{"compound": "CaAl2Se4", "space_group": "I-4", "method": "PET-OMAD-S (machine-learned potential)", "C44 [GPa]": 15.36, "Poisson's ratio ν_H in the Hill approximation": 0.279, "longitudinal acoustic velocity (polycrystalline average) [km s⁻¹]": 3.425, "transverse wave speed c_T in a polycrystalline solid [km s⁻¹]": 1.896, "θ_D from elastic constants [K]": 214.1}
{"compound": "fcc Ag", "system": "under biaxial strain of -3% in the (001) plane, other dimensions fixed", "method": "r²SCAN", "room-temperature resistivity [μΩ cm]": 1.4, "observed": "unstrained Ag (fcc, Fm-3m): resistivity = 1.6 μΩ cm (293 K)"}
{"compound": "fcc Cu", "system": "biaxial ε_∥ = +1.6%, (001) plane", "method": "RPBE", "(ρλ)_ab [10⁻¹⁶ Ω m²]": 6.941, "out-of-plane (c-axis) ρλ product [10⁻¹⁶ Ω m²]": 7.060, "avg. in-plane stress (+ = tension) [GPa]": 1.460}
{"compound": "rocksalt BaS", "system": "under 1 GPa pressure", "method": "PBEsol", "static dielectric constant ε_0": 14.1, "observed": "BaS (Fm-3m) at ambient pressure: static permittivity = 11.3"}
{"compound": "tetragonal YPd2Si2", "space_group": "I4/mmm", "method": "PBEsol", "unit-cell edge length a [Å]": 4.094, "length of lattice vector c [Å]": 9.916, "mass density [g/cm³]": 7.151, "mean distance to the closest neighbouring atom [Å]": 2.525, "observed": "a = 4.128, c = 9.857 Å (powder, X-ray diffraction)"}
{"compound": "rhombohedral NaN3", "space_group": "R-3m", "system": "under 7.5 GPa pressure", "method": "r²SCAN", "electron band mass [m_0]": 1.32}
{"compound": "tetragonal TaRhRu2", "space_group": "P4/mmm", "method": "r²SCAN", "θ_D from elastic constants [K]": 441.8}
{"compound": "RhCuAl2", "space_group": "P4/mmm", "method": "PET-OMat-S (machine-learned potential)", "softest optical mode frequency at q = 0 (negative if unstable) [1/cm]": 126.2}
{"compound": "cubic CdTe", "system": "biaxial ε_∥ = +1%, (001) plane", "method": "GW (G0W0 from PBE)", "calculated min. direct gap [eV]": 1.306, "observed": "unstrained CdTe (F-43m): band gap = 1.56 eV (0 K)"}
{"compound": "B1 KI", "system": "under 1 GPa pressure", "method": "PET-OMAD-S (machine-learned potential)", "longitudinal acoustic velocity (polycrystalline average) [km s⁻¹]": 2.743, "transverse wave speed c_T in a polycrystalline solid [km s⁻¹]": 1.351, "θ_D from elastic constants [K]": 132.1, "observed": "KI (Fm-3m) at ambient pressure: longitudinal speed of sound = 2.57 km/s (298 K); KI (NaCl structure, Fm-3m) at ambient pressure: Debye temperature = 131 K (298 K, from elastic constants); KI (rock salt, Fm-3m) at ambient pressure: transverse speed of sound = 1.387 km/s (single crystal, 298 K, Hill average of single-crystal constants, ultrasonic pulse)"}
{"compound": "hexagonal PdS", "space_group": "P6_3/mmc", "system": "cell parameters taken from NiS", "method": "LDA", "density of states within about 0.2 eV of the Fermi energy [states/eV per atom]": 0.344, "⟨v_F⟩ [10⁵ m/s]": 4.798}
{"compound": "tetragonal TiRuRhAl", "space_group": "P4mm", "method": "PBEsol", "E_form [eV per atom]": -0.90}
{"compound": "rhombohedral AgRhO2", "space_group": "R-3m", "method": "mBJ", "harmonic average of the effective mass of holes over crystal directions [m_0]": 2.084}
{"compound": "CsCl-type CaTl", "method": "LDA", "K_0 [GPa]": 43}
{"compound": "cubic V", "space_group": "Im-3m", "system": "biaxial ε_∥ = -0.5%, (001) plane", "method": "PBEsol", "remark": "doubtful", "electron-phonon coupling constant λ": 1.542, "observed": "unstrained V (bcc, Im-3m): electron–phonon coupling constant = 0.6"}
{"compound": "rocksalt ScP", "method": "r²SCAN", "room-temperature resistivity [μΩ cm]": 15.9}